Simulation summary

PBE+D3(BJ) gives tetradymite-type Sb₂SeTe₂ (space group R3̄m, rhombohedral) a volume per atom of 29.7 Å3/atom. Measurements on it find a volume of 30.32 Å³/atom (302 K, diffraction).
PBEsol predicts that hexagonal NbHfN₂ (space group P6̄m2, hexagonal) (pressurized to 15 GPa) (remark: without LO-TO splitting) has a top zone-centre optical mode of 701 1/cm.
LDA predicts that trigonal Al₂GaIn₃P₆ (space group P3m1, trigonal) has a lowest ω_opt(Γ) (< 0 if imaginary) of 39.45 1/cm.
PET-MAD-S 1.6+D3(BJ) (machine-learned potential) gives CuAu-type GaInP₂ a single-crystal elastic constant C44 of 52.76 GPa, a Voigt-Reuss-Hill Poisson ratio ν_VRH of 0.273, a Vickers hardness (empirical model) of 5.990 GPa, an isotropic aggregate V_P of 5.291 km s⁻¹, a polycrystalline transverse sound velocity of 2.956 km s⁻¹ and a Debye temperature derived from elastic moduli of 346.8 K.